formula; space group; case; observed; method; remark; result
IrMnSrAs2; F222; -; -; optPBE-vdW; -; "density of electronic states g(E) within roughly 0.4 eV on either side of the Fermi level 0.535 states/eV per atom; maximum local spin moment 2.697 μ_B"
GaNbZrC; P-6m2; -; -; PET-OMat-S (machine-learned potential); -; B_0 140 GPa
InAu6Sb; I4/mmm; -; -; DFT-r2SCAN; -; volume per atom 19.3 Å^3/atom
PtSbS; P213; at 6 GPa; -; MS-PBEl; -; volume per atom 19.0 Å^3/atom
Fe2Mn2Sc4Si3Ge; Pm; (010) in-plane biaxial strain of -1.5%; -; DFT-PBEsol; -; volume per atom 14.8 Å^3/atom
L10 CuAu; -; (100) in-plane biaxial strain of -1.5%; unstrained CuAu (P4/mmm): volume 14.39 Å³/atom (diffraction); EAM (force field); -; volume per atom 14.0 Å^3/atom
CCl3F3Ge; C2/m; -; -; SevenNet-l3i5+D3(BJ) (machine-learned potential); -; formation enthalpy -1.29 eV/atom
BiFeO3; P4mm; -; -; r2SCAN0; -; calculated energy gap 4.33 eV
LuCuNiGe2; I-4m2; -; -; DFT-r2SCAN; -; volume per atom 15.8 Å^3/atom
AuNi4Tb; F-43m; -; -; DFT-PBEsol; -; "density of electronic states g(E) within roughly 0.2 eV on either side of the Fermi level 1.594 states/eV per atom; spin polarisation near the Fermi level -57.22 %; maximum local spin moment 5.908 μ_B"
Al3Co2Ru; P4/mmm; -; -; SevenNet-l3i5 (machine-learned potential); -; formation enthalpy -0.66 eV/atom
Al4Nb2Gd; I4/mmm; -; -; PBEsol+DMFT; 4f levels left out; calculated energy gap 0.00 eV